{"compound": "ScSbS₃", "space_group": "No. 62", "method": "r²SCANh", "remark": "without LO-TO splitting", "ω_max(Γ) [cm-1]": 375}
{"compound": "CeCmO₄", "space_group": "No. 141", "method": "DFT (r2SCAN)", "bulk modulus B [GPa]": 184}
{"compound": "ilmenite (iron(II) titanate)", "method": "DFT (r2SCAN)", "crystallographic density Dx [g/cm^3]": 4.91, "ΔE vs. competing phases [meV per atom]": 28, "atomisation energy per atom [eV/atom]": 6.12, "measured": "density 4.7 g/cm³ (ilmenite)"}
{"compound": "NbTiBaKO₆", "space_group": "No. 6", "method": "DFT (r2SCAN)", "volume [A^3/atom]": 13.0}
{"compound": "barium iridium phosphide BaIr₂P₂", "space_group": "No. 139", "method": "DFT (r2SCAN)", "volume [A^3/atom]": 20.0, "measured": "volume 19.58 Å³/atom (diffraction)"}
{"compound": "hafnium tin telluride HfSnTe₃", "space_group": "No. 70", "method": "DFT (r2SCAN)", "volume [A^3/atom]": 34.0}
{"compound": "ordered Sn₀.₅Ge₀.₅Te", "space_group": "No. 26", "method": "HSE06, on the structure from r²SCAN+rVV10, of the electrons alone, at long wavelengths", "HSE06-calculated refractive-index anisotropy Δn": 0.460, "n (HSE06)": 4.223}
{"compound": "Zr₂LiON₂", "space_group": "No. 139", "method": "DFT (r2SCAN)", "volume [A^3/atom]": 11.2}
{"compound": "HfTiN2", "space_group": "R-3m", "method": "DFT (r2SCAN)", "crystallographic density Dx [g/cm^3]": 9.95, "ΔE vs. competing phases [meV per atom]": 41, "atomisation energy per atom [eV/atom]": 7.05, "D(EF) [per eV per atom]": 0.39}
{"compound": "ZnBeTe2", "space_group": "I-42d", "method": "r²SCAN+rVV10", "formation energy from the elements [eV/atom]": -0.49}
{"compound": "boron trifluoride (BF₃)", "space_group": "No. 2", "method": "HSE06+D3", "volume [A^3/atom]": 14.8, "measured": "volume 14.54 Å³/atom (diffraction)"}
{"compound": "Sn₆InZnCo₁₂MnZr₇", "space_group": "No. 160", "method": "DFT (r2SCAN)", "formation energy from the elements [eV/atom]": -0.31}
{"compound": "ordered Mg₀.₂₅Hg₀.₇₅Se", "space_group": "No. 215", "method": "r²SCAN+rVV10", "bulk modulus B [GPa]": 52}
{"compound": "rubidium nickel nitride RbNiN₂", "space_group": "No. 123", "method": "r²SCAN, harmonic", "lowest Γ-point optical phonon frequency (r2SCAN, negative if imaginary) [cm-1]": 58, "frequency of the top phonon branch at Γ at the r2SCAN level, ignoring LO-TO splitting [cm-1]": 1793, "lowest phonon frequency at cell-doubling wave vectors from r2SCAN (negative values denote imaginary modes) [cm-1]": 32, "largest imaginary phonon frequency (r2SCAN, given as negative, 0 if none) [cm-1]": 0, "highest r2SCAN phonon frequency [cm-1]": 1793, "centre of gravity of the r²SCAN vibrational density of states [cm-1]": 372}
{"compound": "CaAg₂ intermetallic", "space_group": "No. 74", "method": "r²SCAN+rVV10", "crystallographic density Dx [g/cm^3]": 6.27, "ΔE vs. competing phases [meV per atom]": -22, "atomisation energy per atom [eV/atom]": 3.10, "D(EF) [per eV per atom]": 0.36}
{"compound": "NaB12N12(N3)", "space_group": "Amm2", "method": "r²SCAN+rVV10", "formation energy from the elements [eV/atom]": -1.19}
{"compound": "AlCuTeSe", "space_group": "No. 9", "system": "carriers: electrons", "method": "a thermal average over PBEsol's bands (fitted to HSE06's, with spin-orbit coupling)", "HSE06 conductivity effective mass of electrons [m0]": 0.161}
{"compound": "lithium calcium nitride LiCaN", "space_group": "No. 198", "system": "nonmagnetic calculation", "method": "DFT (r2SCAN)", "crystallographic density Dx [g/cm^3]": 2.46, "atomisation energy per atom [eV/atom]": 3.59}
{"compound": "TaNbN2", "space_group": "P63/mmc", "method": "DFT (r2SCAN)", "shear modulus [GPa]": 238, "E [GPa]": 582}
{"compound": "barium silver phosphide Ba₂AgP", "space_group": "No. 166", "method": "r²SCAN+rVV10", "crystallographic density Dx [g/cm^3]": 4.55, "ΔE vs. competing phases [meV per atom]": 133, "atomisation energy per atom [eV/atom]": 3.55}
{"compound": "Ga3BN4", "space_group": "Cm", "method": "r²SCAN with independent particles and HSE06's gap, where absorption reaches 1 per μm", "threshold energy hν for an absorption coefficient of 1 per micron [eV]": 3.75}
{"compound": "lanthanum zinc oxide La₂ZnO₂", "space_group": "No. 139", "method": "DFT (r2SCAN)", "bulk modulus B [GPa]": 57}
{"compound": "copper nickel oxide CuNi₆O₁₂", "space_group": "No. 119", "system": "double counting: following, bands: r2scan, kelvin: 600", "method": "r²SCAN+DMFT at 600 K", "change in resistivity ρ on lowering the assumed scattering rate from Γ to Γ/10 [%]": 30, "paramagnetic DMFT electronic thermal conductivity at 600 K [W/(m K)]": 2.3}
{"compound": "yttrium scandium nitride YSc₂N₃", "space_group": "No. 164", "method": "hybrid DFT (HSE06)", "calculated E_gap [eV]": 0.90}
{"compound": "distrontium cerate (Sr₂CeO₄)", "space_group": "No. 61", "method": "DFT (r2SCAN)", "formation energy from the elements [eV/atom]": -3.28}
{"compound": "Cd2GaSbS2", "space_group": "Cmc21", "method": "r²SCAN+rVV10", "bulk modulus B [GPa]": 58}
{"compound": "ordered BeTe₀.₆Se₀.₄", "space_group": "No. 119", "method": "hybrid DFT (HSE06)", "calculated lowest direct bandgap [eV]": 2.71}
{"compound": "chalcopyrite ZnSiAs2", "space_group": "I-42d", "system": "(110) surface", "method": "DFT (r2SCAN)", "IP [eV]": 5.38}
{"compound": "calcium ytterbium silicide CaYbSi", "space_group": "No. 216", "method": "r²SCAN+rVV10", "remark": "the magnetic order is undecided", "net magnetization [Bohr magnetons per atom]": 0.04}
{"compound": "chalcopyrite MgSiAs2", "space_group": "I-42d", "method": "DD-RSH-CAM with spin-orbit coupling", "offset of the lowest direct gap above the band gap calculated with DD-RSH-CAM [eV]": 0.00}
{"compound": "RuPt intermetallic", "space_group": "No. 129", "system": "(001) face", "method": "DFT (r2SCAN)", "γ_surf [J m⁻²]": 1.80}
{"compound": "ordered InAs₀.₅P₀.₅", "space_group": "No. 122", "method": "r²SCAN+rVV10", "shear modulus [GPa]": 31, "E [GPa]": 81}